DFT results

Crystal; Symmetry; Case; Theory; Remark; Result; experiment
Ta2ReS5Se; Cm; -; rVV10; -; DOS near EF (about ±0.4 eV) 0.430 states/eV per atom; -
Y2Cu2GeSn; P3m1; (11-20) facet, 4.4 Å thick; r2SCAN; -; surface energy per unit area 1.3 J/m^2; -
MgHfRh4Zn2 intermetallic; P4/mmm; neutral magnesium vacancy (V_{Mg}), 32-atom host supercell, chemical potentials taken from the elemental phases; r2SCAN; doubtful: it includes the strain energy of another functional's geometry; formation energy E_f 3.1 eV; -
copper gallium telluride CuGa5Te8; C2; substitutional antimony on the tellurium site (Sb_{Te}) (site 1 of 4), 1 in every 24 substituted; HSE06; doubtful: it includes the strain energy of another functional's geometry; ΔE_sub 1.1 eV; -
Mn5Os intermetallic; P1; -; SevenNet-l3i5 (machine-learned potential); -; volume per atom 12 Å3/atom; -
Y3NiIn5 intermetallic; -; (10-10)-oriented film, around 13 Å in thickness, indices relative to the ordered structure's axes, outermost In exchanged for Tl; HISS; -; computed E_gap 0.0 eV; -
1T-platinum disulfide; P-3m1; -; LDA; -; computed E_gap 0.5 eV; band gap 0.7 eV (powder, quoted from Hulliger)
Mn2Bi3 intermetallic; R-3c; (0001) facet, 8.7 Å thick; HSE12; -; "DOS near EF (about ±0.2 eV) 0.421 states/eV per atom; spin polarization P close to the Fermi level -2.11 %; highest spin moment of any atom 4.662 Bohr magnetons"; -
Ti2NbRu6Al3 intermetallic; P-3m1; (10-10) facet, 7.4 Å thick; optPBE-vdW; -; DOS near EF (about ±0.2 eV) 0.748 states/eV per atom; -
HfV8Mo3 intermetallic; P3m1; substitutional tantalum on the vanadium site (Ta_{V}) (site 4 of 4), 1 in every 24 substituted; SCAN+rVV10; -; DOS near EF (about ±0.4 eV) 0.780 states/eV per atom; -
Cr2Fe; Fmmm; -; r2SCAN; -; volume per atom 11 Å3/atom; -
BaH5O3Br; P4/nmm; substitutional sulfur on the bromine site (S_{Br}), 1 in every 4 substituted; r2SCAN+D3(BJ); -; net μ_spin per cell 1 Bohr magnetons; -
TaNb4Ga3 intermetallic; C2/c; neutral niobium vacancy (V_{Nb}), 32-atom host supercell, chemical potentials taken from the elemental phases; PET-OMAD-S (machine-learned potential); -; formation energy E_f 2.7 eV; -
calcium titanium antimonide CaTiSb2; R3m; substitutional scandium on the calcium site (Sc_{Ca}), 1 in every 7 substituted; r2SCAN; -; "a-axis length 4.100 angstrom; length of lattice vector c 21.65 angstrom; average of the 6 shortest interatomic distances from the doping site 3.058 angstrom; per-atom volume change ΔV/V0 -1.782 %"; -
Mg3Ru intermetallic; I4/mmm; (100) facet, 6.1 Å thick; HISS; doubtful: it includes the strain energy of another functional's geometry; surface energy per unit area 1.0 J/m^2; -
copper hafnium zirconium selenide Cu4HfZrSe6; Pm; -; rev-vdW-DF2; -; volume per atom 21 Å3/atom; -
Ca6Au5Cu intermetallic; Cmmm; neutral gold vacancy (V_{Au}) (site 3 of 3), 36-atom host supercell, chemical potentials taken from the elemental phases; PET-MAD-S 1.6 (machine-learned potential); -; formation energy E_f 1.5 eV; -
SnAsSe3; P63mc; 2D slab, thickness 1 layer; r2SCAN; doubtful: it includes the strain energy of another functional's geometry; formation energy from the elements -0.2 eV/atom; -
barium tantalum rhodium oxide BaTaRhO6; P312; (11-20) facet, 5.3 Å thick; HSE06; -; net magnetization 0.0 Bohr magnetons per atom; -
GaAlNP; Pmc21; -; r2SCAN; -; formation energy from the elements -0.7 eV/atom; -
La2Pd6In intermetallic; P-3m1; (10-11) facet, 7.7 Å thick; r2SCAN; -; DOS near EF (about ±0.2 eV) 0.367 states/eV per atom; -
MgHfCuZn intermetallic; F-43m; neutral magnesium vacancy (V_{Mg}), periodic cell with 32 atoms; mBEEF; -; DOS near EF (about ±0.4 eV) 0.388 states/eV per atom; -
vanadium molybdenum oxide V2MoO6; P42/mnm; (001) facet, 8.2 Å thick; HSE06; doubtful: it includes the strain energy of another functional's geometry; surface energy per unit area 1.0 J/m^2; -
Hf2RhAu3 intermetallic; P4mm; substitutional manganese on the hafnium site (Mn_{Hf}) (next to 6 Au and 4 Rh), 1 in every 8 substituted; MS1; -; "DOS near EF (about ±0.4 eV) 0.451 states/eV per atom; spin polarization P close to the Fermi level 8.31 %; net μ_spin per cell 4.436 Bohr magnetons; highest spin moment of any atom 4.140 Bohr magnetons"; -
niobium vanadium oxide NbV3O10; Pm; substitutional tantalum on the vanadium site (Ta_{V}) (site 1 of 3), with 16.7% tantalum; HSE06; -; "computed largest spacing between adjacent energy levels near the Fermi level 3.214 eV; computed E_gap (HOMO-LUMO) 3.214 eV"; -
Tl2WCl4Br2; C2/m; neutral Tl vacancy, 36-atom cell; PBEsol; -; DOS near EF (about ±0.4 eV) 0.773 states/eV per atom; -
francium lithium arsenide FrLi2As; -; (010)-oriented film, around 14 Å in thickness, indices relative to the ordered structure's axes; PBEsol; -; E_vac − E_CBM 2.2 eV; -
RhCu4Al5 intermetallic; P4/m; (101) facet, 10.9 Å thick; HSE06; doubtful: it includes the strain energy of another functional's geometry; surface energy per unit area 1.5 J/m^2; -
CoCu7 intermetallic; P2/m; substitutional gold on the copper site (Au_{Cu}) (site 4 of 5), 1 in every 28 substituted; vdW-DF-cx; -; "DOS near EF (about ±0.4 eV) 0.573 states/eV per atom; spin polarization P close to the Fermi level -44.18 %; net μ_spin per cell 5.332 Bohr magnetons; highest spin moment of any atom 1.345 Bohr magnetons"; -
FeSN; Pmn21; -; PBEsol; -; average S nearest-neighbor distance 1.689 angstrom; -
Ca2NiWO6; P21/c; -; DD-r2SCANH; -; "computed largest spacing between adjacent energy levels near the Fermi level 4.340 eV; computed E_gap (HOMO-LUMO) 4.340 eV; highest spin moment of any atom 1.764 Bohr magnetons"; ordered moment 1.94 μB (for Ni, 10 K, neutron powder diffraction)
WSnO4; P213; Al substituting for Sn, 1 in 4; rSCAN; doubtful: it includes the strain energy of another functional's geometry; ΔE_sub -0.8 eV; -